First-principles data

- monoclinic Mg1 O4 Zn3 (Cm): r2SCAN (remark: without LO-TO splitting) top optical phonon 552 cm⁻¹
- keithconnite (Pd20Te7), (01-12) slab: r²SCAN+rVV10 surface energy 1.14 J/m²
- orthorhombic Ho2 Mg1 (Cmcm): r²SCAN+rVV10 (remark: 4f moments left out) net moment 0.00 μB per atom
- rhombohedral Ca2 Rh3 Si1 (R-3m): r2SCAN ratio of the second-greatest to the greatest of the three principal plasma energies 0.74, share of sunlight that a flat surface absorbs 40 %, transmittance of daylight through a film 10 nm thick 21 %, plasmonic quality −ε1/ε2 at 633 nm 0.10, reflectance at 633 nm 59 %, contrast of the reflectance between polarisations at 633 nm 3 points
- trigonal Cu2 Ge1 S4 Sr1 (P3221): r²SCAN+rVV10 volume 20.4 Å³ per atom [experiment: Cu2 Ge1 S4 Sr1 (P32): volume = 20.81 Å³/atom (diffraction)]
- zinc-blende GaAs (F-43m): HSEsol electronic permittivity 10.84, lowest optical vibration at Γ 275 cm⁻¹, highest vibration at Γ, with the longitudinal shift 297 cm⁻¹ [experiment: electronic permittivity = 10.9 (cubic)]
- monoclinic Co2 Fe13 (C2/m): r2SCAN density 8.10 g/cm³, energy above competing phases 7 meV/atom, cohesive energy 4.73 eV/atom, states at Fermi level 0.67 per eV per atom
- tetragonal Au1 In1 Se2 (I-42m), anion: Se: r²SCAN+rVV10 energy of hydrolysis to H2Se 0.15 eV per H₂O
- orthorhombic Al3 La1 Ni2 (Cmcm): linear response in r²SCAN electron-phonon coupling λ 0.22
- H-LaBO3 (P21/m), (11-2) slab: r2SCAN surface energy 0.81 J/m²
- orthorhombic Gd1 O4 V2 (Pnma): r2SCAN energy of formation -2.93 eV per atom
- Ag2BeSnS4 (I-42m): r²SCAN+rVV10 volume 20.8 Å³ per atom
- monoclinic Br1 N1 O1 (P21/c): optB86b-vdW energy of formation -0.01 eV per atom
- cubic K1 La1 Nb1 O6 Ti1 (F-43m): r2SCAN spin polarisation of the current, negative for the minority spin 0.00 %, lowest plasma frequency of any direction 3.50 eV, highest plasma frequency of any direction 3.50 eV, resistivity times mean free path 20.4 10⁻¹⁶ Ω m², resistivity times mean free path, along the best axis 20.4 10⁻¹⁶ Ω m², resistivity times mean free path, along the worst axis 20.4 10⁻¹⁶ Ω m²
- rhombohedral Mg2 Se1 Te1 (R3m): r2SCAN lattice thermal conductivity along a at 300 K by the Boltzmann equation in r2SCAN 14.13 W/(m K), lattice thermal conductivity along b at 300 K by the Boltzmann equation in r2SCAN 14.13 W/(m K), lattice thermal conductivity along c at 300 K by the Boltzmann equation in r2SCAN 11.32 W/(m K), free path beyond which half of the heat is carried at 300 K by the Boltzmann equation in r2SCAN 98.1 nm, mean lattice thermal conductivity with one isotope of each element at 300 K by the Boltzmann equation in r2SCAN 14.01 W/(m K), share of the heat-carrying phonons' scattering that is by four-phonon collisions in r2SCAN at 300 K 14.7 %
- tetragonal Hg1 Mg1 P4 Si2 (I-4), (101) slab: r²SCAN+rVV10 (remark: may be polar) surface energy 1.10 J/m²